At the DFT-LDA level, the (11-20) surface plane of anti-CdI2-type Ta<sub>2</sub>C (slab thickness = 7.7 Å) shows a density of states N(E) averaged over approximately E<sub>F</sub> ± 0.2 eV of 0.643 states/eV per atom.

According to DFT (r2SCAN), β-MoSi<sub>2</sub> (P6<sub>2</sub>22) has an average volume per atom of 13.3 A^3/atom. Experiment gives MoSi2 (I4/mmm) a volume of 13.42 Å³/atom (diffraction).

According to vdW-DF-C09, the (11-20) surface of wurtzite AlN (P63mc) (6.3 Å film) has an IP of 5.94 eV. In the lab, AlN (P63mc) shows an ionisation energy of 9.5 eV (air-exposed epitaxial film, unchanged after sputter and anneal, synchrotron ARUPS).

At the DFT (PBE) level, orthorhombic Na<sub>2</sub>LiGaAs<sub>2</sub> (Cmce) shows a ΔH<sub>f</sub> of -0.56 eV/atom.

At the DFT (r2SCAN) level, tetragonal Cd<sub>3</sub>F<sub>2</sub>Cl<sub>4</sub> (I4/mmm) shows an average volume per atom of 27.3 A^3/atom.

At the DFT (PBEsol) level, the (100) surface plane of tetragonal WO<sub>3</sub> (P4/ncc) (slab thickness = 10.5 Å) shows an E<sub>vac</sub> − E<sub>CBM</sub> of 7.10 eV. When WO3 (P21/c) is measured, the electron affinity is 6.4 eV.

At the LAK level, a (10-10) film of AlAs (about 14 Å thick) shows an IP of 5.64 eV.

According to DFT (PBEsol), monoclinic Ga<sub>3</sub>InN<sub>4</sub> (Cm) has a hole effective mass m<sub>h</sub>* harmonically averaged over directions of 0.368 m_0.

According to r2SCAN+rVV10, a sheet of ScSbSe2Te (R3m) (2 layers) (remark: doubtful) has an IP of 6.26 eV.

According to PET-MAD-S 1.6 (machine-learned potential), the (11-20) surface plane of trigonal RbKGeF<sub>6</sub> (P3m1) (slab thickness = 5.9 Å) has a surface formation energy of 0.41 J m⁻².

According to DFT (PBE), the (100) surface of Sr2HfTiO6 (I4/m) (5.7 Å film) has an E<sub>vac</sub> − E<sub>CBM</sub> of 1.82 eV.

According to PET-OMat-S (machine-learned potential), the (110) surface plane of ZnTe (slab thickness = 13.1 Å) has a surface formation energy of 0.23 J m⁻². Measurements on it find a surface energy of 0.56 J/m² ((110) face, fracture energy, fracture experiments).